Computed values

When a (1 0 0)-oriented CaYZn4 surface (Immm) (4.4 Å film) is calculated with HSE06 (remark: doubtful: it includes the strain energy of another functional's geometry), the surface energy σ is 0.96 J/m^2.
We ran LAK on substitutional Pb on the Sn site in Nb6IrSn (Pm-3) (1 in 4) and found that its electronic density of states near the Fermi level (within about 0.4 eV) is 0.933 states/eV per atom.
When substitutional Zr on the Ti site (site 2 of 2) in Ti8GaC4 (I4/m) (12.5% Zr) is calculated with LDA, the electronic density of states near the Fermi level (within about 0.4 eV) is 0.626 states/eV per atom.
We ran r2SCAN on Ag2CuVTe4 (P-42m) and found that its onset of the high-absorption region (α ≥ 10/μm) is 1.354 eV, its reflectance R at λ = 589 nm is 34.65 %, its real refractive index (589 nm) is 2.882, its k (589 nm) is 1.603, its real refractive index (193 nm) is 1.970 and its k (193 nm) is 1.646.
We ran r2SCAN on FePt5 (P-62m) and found that its magnetization M is 0.90 μB/atom.
We ran PBEsol+DMFT on VO2 (I41/amd) and found that its calculated VBM–CBM gap is 0.00 eV. In experiments on VO2 (P21/c), the band gap is 0.6 eV (298 K).
When a (0 1 0)-oriented Sc4FeTe surface (C2/c) (12.1 Å film) is calculated with HISS, the electronic density of states near the Fermi level (within about 0.2 eV) is 0.737 states/eV per atom.
We ran HSE06 on Zr substituting for Ti (next to 6 N) in Ti8Si2C3N3 (P-3m1) (4.17% Zr) and found that its electronic density of states near the Fermi level (within about 0.4 eV) is 0.243 states/eV per atom.
When In3Si3PTe8 (P1) (close pair) is calculated with rVV10, the pair association energy (negative favors association) is 0.070 eV.
When a neutral Te vacancy (site 3 of 5) in Mg2Cd4SeTe5 (Pmm2) (24-atom cell, from the pure elements) is calculated with PBEsol, the E_f is 2.34 eV.
We ran r2SCAN on a neutral Ga-on-Zn antisite in Zn2Ga3Al6 (R-3m) (44-atom cell) and found that its electronic density of states near the Fermi level (within about 0.4 eV) is 0.340 states/eV per atom.
When a (10-10)-oriented Hf2VN3 surface (P-3m1) (8.1 Å film) is calculated with PBEsol (remark: doubtful), the workfunction is 3.81 eV.
When substitutional Pb on the In site in chalcopyrite copper indium ditelluride (1 in 8) is calculated with rMS-RPBEl (remark: doubtful: it includes the strain energy of another functional's geometry), the substitution energy E_sub is 0.71 eV.
We ran vdW-DF-C09 on Ca4Tl4S4Br3Cl (R3m) (remark: doubtful: it includes the strain energy of another functional's geometry) and found that its mixing enthalpy with respect to R3m CaTlSCl and R3m CaTlSBr is 0.826 meV atom⁻¹.
When YNiAl3 (Pnma) is calculated with r2SCAN, the ΔE_f is -0.64 eV/atom. In the lab, it shows a formation enthalpy of -0.6198 eV/atom (high-temperature direct synthesis calorimetry).
When ScRu2CoGa4 (R-3m) is calculated with r2SCAN, the ΔE_f is -0.38 eV/atom.
We ran HSE12s on a (11-20)-oriented SrGaSi surface (P-6m2) (10.4 Å film) (remark: doubtful: it includes the strain energy of another functional's geometry) and found that its surface energy σ is 0.86 J/m^2.
When SrAl2Te4 (I422) is calculated with r2SCAN, the mean atomic volume is 33.9 Å^3/atom.
When a (11-20)-oriented Ti2GaC surface (R3m) (4.6 Å film) is calculated with PET-OMAD-S (machine-learned potential), the surface energy σ is 2.50 J/m^2.
We ran PBEsol on a (1 0 0)-oriented Sr2Ca2SbBiO surface (I4mm) (9.5 Å film) and found that its CBM depth below vacuum is 2.56 eV.
We ran SG4 on a neutral N interstitial in Sc2Cu2Bi (P4/mbm) (30-atom cell, from the pure elements) (remark: doubtful: it includes the strain energy of another functional's geometry) and found that its E_f is -1.76 eV.
We ran MACE-MPA-0 (machine-learned potential) on Zn substituting for Ge in UCu2Ge2 (I4/mmm) (1 in 10) and found that its substitution energy E_sub is 0.62 eV.
We ran r2SCAN on a (10-11)-oriented Hf4C3 surface (R-3m) (8.5 Å film) and found that its calculated VBM–CBM gap is 0.00 eV.
We ran HSE06 on a (1 0 1)-oriented Ca4La2As3O2 surface (I4/mmm) (8.9 Å film) and found that its calculated VBM–CBM gap is 0.00 eV.